Computed values

SiCl3 (space group R-3, No. 148); LDA; atomic volume 23.8 Å³/atom
HgCdZn2S3Se (space group Pm, No. 6), ε_biax = -1.2% in the (001) plane; PET-OMAD-S (machine-learned potential); atomic volume 22.4 Å³/atom
Ru2ZrGe (space group Fm-3m, No. 225); LDA; atomic volume 14.8 Å³/atom
Mo2Ru (space group Cmme); HSE06; atomic volume 14.8 Å³/atom
antifluorite dimagnesium silicide, 3 GPa; LDA; atomic volume 19.5 Å³/atom [experiment: Mg2Si (Fm-3m) at ambient pressure: volume 21.34 Å³/atom (diffraction)]
InAlSc2 (space group Fm-3m, No. 225); AM05; atomic volume 20.3 Å³/atom
A15 V3Sb; LDA; atomic volume 14.1 Å³/atom [experiment: volume 14.71 Å³/atom (diffraction)]
RuNb2Ti2 (space group R-3m, No. 166); MS0; atomic volume 16.3 Å³/atom